First-principles data

Task: estimate the r²SCAN result for intermetallic PdMn (Pm-3m) (same cell size and shape as NiMn).
Answer: density of states N(E) averaged over approximately E_F ± 0.2 eV 0.464 states/eV per atom, mean carrier speed at the Fermi energy 6.675 10⁵ m/s, spin polarisation near the Fermi level -43.67 % and largest local magnetic moment (spin contribution) 3.808 Bohr magnetons
In experiments on unstrained PdMn (P4/mmm), the ordered moment is 4.4 μB (for Mn, neutron diffraction).

Q: What does PW91 give for GaAl₄P₅ (gallium aluminum phosphide) (I-4m2)?
A: The mean atomic volume is 20.9 Å^3/atom.

Task: estimate the EAM (force field) result for intermetallic AuPd₂ (P-3m1) (remark: without LO-TO splitting).
Answer: highest optical phonon frequency at Γ 174 cm-1

Q: What does GGA-PBE give for VNiP (vanadium nickel phosphide) (Pnma)?
A: The largest local magnetic moment (spin contribution) is 0.000 Bohr magnetons.

Task: estimate the GFN1-xTB (tight binding) result for Co4 Ge1 Si3 (R3) (+1% [0001] uniaxial strain).
Answer: softest optical mode frequency at q = 0 (negative if unstable) 143.5 cm-1

Task: estimate the GGA-PBEsol result for Pb2 Se1 Sn1 Te2 (Cm) (-1.5% equibiaxial strain in (100)).
Answer: mean atomic volume 30.5 Å^3/atom

Q: What does PET-MAD-S 1.6+D3(BJ) (machine-learned potential) give for As2 Cd1 O6 (P-31m) (+0.75% equibiaxial strain in (0001))?
A: The mean atomic volume is 11.0 Å^3/atom.
In the lab, unstrained As2 Cd1 O6 (P-31m) shows a volume of 10.91 Å³/atom (293 K, diffraction).

Q: What does DFT-LDA give for Ca₂SnTiO₆ (calcium tin titanium oxide) (Pmm2) (remark: doubtful)?
A: The electron band mass is 1.25 m0.

Q: What does GW (G0W0@PBEsol) give for layered LiCoO₂ (R-3m) (+3% [0001] uniaxial strain)?
A: The theoretical band gap is 1.83 eV.

Task: estimate the AM05 result for AuScF4 (Cmmm).
Answer: theoretical band gap 0.85 eV

Task: estimate the rigid-ion Morse (force field) result for BaSrTi₂O₆ (barium strontium titanium oxide) (P4/mmm) (-0.75% equibiaxial strain in (100)).
Answer: energy relative to the unstrained structure 1.023 meV per atom and average in-plane stress (σ_xx + σ_yy)/2 (tensile > 0) -1.774 GPa

Task: estimate the GGA-PBE result for tetragonal BaO₂ (+1% equibiaxial strain in (110)).
Answer: strain perpendicular to the (110) plane -0.625 %